DFT results

When GaAl3As3Sb (space group R3m, rhombohedral) is calculated with GFN1-xTB (tight binding), the volume is 23.1 Å³ per atom.
We ran PBEsol on RbNiAsF6 (space group P3) and found that its volume is 17.0 Å³ per atom.
When Si4GeSn3 (space group Pmm2, orthorhombic) (pressure: 1 GPa) is calculated with rev-vdW-DF2, the volume is 25.6 Å³ per atom.
We ran PET-OMat-S (machine-learned potential) on CrSnO2 (space group P6_3/mmc, hexagonal) and found that its volume is 13.9 Å³ per atom.
We ran MEAM (force field) on FeCoNi2 (space group P4/mmm, tetragonal) and found that its volume is 11.3 Å³ per atom.
We ran HSE06+D3(BJ) on Si2Sb2TeSe5 (space group P1) (at 1 GPa) and found that its volume is 25.0 Å³ per atom.
When MnRh (space group Pmma, orthorhombic) is calculated with r2SCAN (remark: not the ground state; doubtful), the volume is 12.1 Å³ per atom. As measured, MnRh (Pm-3m) has a volume of 14.10 Å³/atom (diffraction).
When FePb2 (space group I4/mcm) is calculated with TM, the volume is 21.4 Å³ per atom.
We ran HSE12 on MgCuZn2 (space group I4/mmm, tetragonal) and found that its volume is 15.0 Å³ per atom.
We ran HISS on CsSbBr6 (space group R-3, rhombohedral) and found that its volume is 37.9 Å³ per atom.
When Mg2ScAg (space group P4mm, tetragonal) is calculated with PET-OMat-S (machine-learned potential), the volume is 21.2 Å³ per atom.
When SrPb2Te3 (space group P-3m1, trigonal) is calculated with SCAN+rVV10, the volume is 35.3 Å³ per atom.